Simulation summary

2H-WSSe, two-dimensional crystal, 2 monolayers
functional: PBE+D3(BJ)
hole mass (harmonic mean over directions): 1.069 m_e

GeSiO4 (I41md)
functional: r2SCAN
hole mass (harmonic mean over directions): 1.269 m_e

AlGa2As3 (Cmc21)
functional: PBEsol
hole mass (harmonic mean over directions): 0.156 m_e
shear modulus (Hill average): 39.87 GPa
Young's modulus (Hill average): 100.8 GPa
Poisson's ratio (Hill average): 0.264
Vickers hardness (empirical estimate): 6.020 GPa

S1 Se1 Sn1, two-dimensional crystal
functional: PBEsol
hole mass (harmonic mean over directions): 0.382 m_e

Al3 As1 N2 (Cmc2_1)
functional: PBE
hole mass (harmonic mean over directions): 0.886 m_e

ordered GeTe0.5Se0.5 (Pmc2_1)
functional: rev-vdW-DF2
hole mass (harmonic mean over directions): 0.292 m_e
shear modulus (Hill average): 15.31 GPa
Young's modulus (Hill average): 38.81 GPa
Poisson's ratio (Hill average): 0.268

ordered Cd0.6Zn0.1Hg0.3Se0.2Te0.8 (C2)
functional: r2SCAN
hole mass (harmonic mean over directions): 0.129 m_e
energy of mixing from Cd3Hg2SeTe4 and Cd3Zn2SeTe4 in the I-4m2 structure: -0.018 meV/atom

Pt2 S2 Se4 Ti1 (Cm), two-dimensional crystal, 1 layer thick
functional: PBE+D3(BJ)
hole mass (harmonic mean over directions): 0.329 m_e

yttrium tantalate (P2_1)
functional: r²SCAN+rVV10
hole mass (harmonic mean over directions): 1.934 m_e

Cd1 Hg2 S6 Zn3 (P1)
functional: GLLB-SC
hole mass (harmonic mean over directions): 0.373 m_e

indium monoselenide (R3m), two-dimensional crystal, 3 monolayers
functional: GLLB-SC
hole mass (harmonic mean over directions): 1.598 m_e

epsilon-molybdic oxide
functional: r²SCAN+rVV10
remark: doubtful
hole mass (harmonic mean over directions): 1.710 m_e

MgZnGe2O6 (R3)
functional: PBEsol
remark: doubtful
hole mass (harmonic mean over directions): 2.198 m_e

cuprous iodide (P4/nmm), two-dimensional crystal, 3 monolayers
functional: LDA
hole mass (harmonic mean over directions): 0.508 m_e

Al2 As3 Ga1 In3 P3 (Cm)
functional: revPBE
hole mass (harmonic mean over directions): 0.183 m_e

GaSc2AlB2N6 (Cm)
functional: PBE
hole mass (harmonic mean over directions): 0.997 m_e

ordered Cd0.2Mg0.6Zn0.2Te (Pm)
functional: PBEsol
hole mass (harmonic mean over directions): 0.331 m_e
energy of mixing from CdZn4Te5 and CdMg4Te5 in the Cm structure: 8.615 meV/atom

MgIn2TiN4 (P-6m2)
functional: PBE
hole mass (harmonic mean over directions): 0.363 m_e

ordered HfGe0.5Si1.5N4 (Pm)
functional: PBEsol
remark: doubtful
hole mass (harmonic mean over directions): 1.924 m_e

ordered Hf0.5Zr0.5Ge0.5Si0.5O4 (I-4)
functional: LAK
remark: doubtful
hole mass (harmonic mean over directions): 1.605 m_e

ordered MgZnSi0.5Ge0.5O4 (Imm2)
functional: PBEsol
hole mass (harmonic mean over directions): 1.166 m_e
energy of mixing from MgZnSiO4 and MgZnGeO4 in the Imma structure: 5.506 meV/atom

chromium(III) oxychloride (Pmmn), two-dimensional crystal, 2 monolayers
functional: rev-vdW-DF2
hole mass (harmonic mean over directions): 0.629 m_e
largest spin moment on one atom: 2.832 μB

ordered Sc0.5In0.5N (C2/m)
functional: r2SCAN
remark: doubtful
hole mass (harmonic mean over directions): 0.608 m_e

SnSiGe2O8 (P-1)
functional: TPSS
hole mass (harmonic mean over directions): 1.373 m_e

delta-gallium(II) selenide
functional: LDA
hole mass (harmonic mean over directions): 0.199 m_e
experiment: GaSe (P63mc): hole mass 2.16 m_e (film, 1 layer, in the basal plane, room-temperature ARPES)

As1 S3 Sb1 (C2/m)
functional: GLLB-SC
hole mass (harmonic mean over directions): 0.729 m_e

Mo1 S1 Se1 (C2/m)
functional: PBE+D3(BJ)
hole mass (harmonic mean over directions): 0.833 m_e

Pt1 S2 Se2 Sn1 (C2/m), two-dimensional crystal, 3 monolayers
functional: PBE+D3(BJ)
hole mass (harmonic mean over directions): 0.320 m_e

In1 N3 Sc1 Y1 (I4mm)
functional: AM05
hole mass (harmonic mean over directions): 0.367 m_e

Bi1 Na2 O6 V1 (R3)
functional: revPBE
remark: doubtful
hole mass (harmonic mean over directions): 2.120 m_e

ordered Na0.5Li0.5Ta0.5Nb0.5O3 (C2)
functional: PBE
hole mass (harmonic mean over directions): 1.991 m_e

ZnSiN2 (P3m1)
functional: PBE
hole mass (harmonic mean over directions): 0.644 m_e